PET-MAD-S 1.6 (machine-learned potential) gives monoclinic HfTaC2 (Pm) a volume per atom of 11.7 Å³ per atom.
optB88-vdW predicts that monoclinic TaNb4N5 (C2/m) has a DOS near E_F (about ±0.2 eV) of 0.401 states/eV per atom.
DFT (PBEsol) predicts that orthorhombic HfGeZr2S8 (C222) has a calculated min. direct gap of 0.548 eV.
PET-OMAD-S (machine-learned potential) predicts that cubic ZrO2 (Fm-3m) (at 4 GPa) has a volume per atom of 10.6 Å³ per atom. In experiments on ZrO2 (Fm-3m) at ambient pressure, the volume is 11.34 Å³/atom (diffraction).
PBE+U predicts that tetragonal KBiV2O6 (P4mm) has a maximum site-projected spin moment of 1.030 Bohr magnetons.
DFT (PBEsol) gives monoclinic AlGaAs2 (Cm) a calculated band gap E_g of 0.70 eV.
DFT (PBEsol) gives CuAu-ordered AlGaN2 (P-4m2) (+2% biaxial strain in the (001) plane) a volume per atom of 11.1 Å³ per atom.
DFT (PBEsol) predicts that monoclinic SnSi7C8 (Cm) (+1% biaxial strain in the (001) plane) has an effective mass of electrons of 0.29 mₑ.